Computed values

| compound | space group | system | functional | formation enthalpy [eV atom⁻¹] | lab value |
|---|---|---|---|---|---|
| CuYS2 | P21/c | - | PBE | -1.4 | - |
| AgPS3 | C2/m | - | r²SCAN+rVV10 | -0.2 | - |
| RuLi3O4 | P2/c | - | r²SCAN+rVV10 | -1.8 | - |
| Th2LaO4N | Imm2 | - | r2SCAN | -3.5 | - |
| Sn2Hf5Te3Se9 | Pm | - | r²SCAN+rVV10 | -1.2 | - |
| Ca2Rh3Be | R-3m | - | r2SCAN | -0.4 | - |
| barium metatitanate | P41 | nonmagnetic calculation | r2SCAN | -3.4 | BaTiO3 (P4mm): formation enthalpy -1660 kJ/mol (298 K, Barin's thermochemical tables) |
| BiAs2Te3I3 | R3 | - | r²SCAN+rVV10 | -0.2 | - |
| V2BiKO6 | I4mm | - | r²SCAN+U | -2.2 | - |
| Ag3SrBa2P3 | P-62m | - | HSEsol | -0.8 | - |
| strontium ferrate(IV) | R3m | - | r2SCAN | -2.2 | - |
| MnSrN | P4/nmm | - | r2SCAN | -0.5 | - |
| Hf3Ta4C6Cl2 | P-3m1 | - | r²SCAN+rVV10 | -1.1 | - |
| Be4BO4N | R3m | - | PBE | -2.4 | - |
| PtPdS2 | Pmmm | - | HSEsol | -0.6 | - |
| FeCuCl4 | P-42c | - | r2SCAN | -1.0 | - |